| Formula | Symmetry | Case | Theory | Result | expt. |
|---|---|---|---|---|---|
| monoclinic Ta5Nb | P2/m, No. 10 | - | PET-MAD-S 1.6 (machine-learned potential) | cell volume per atom 18.2 A^3/atom | - |
| trigonal LaScO3 (lanthanum scandate) | P-3m1, No. 164 | in the unit cell of LaYO3 | PBEsol | theoretical minimum direct band gap 2.942 eV | unstrained LaScO3 (Pnma): band gap 6.0 eV (onset of optical conductivity) |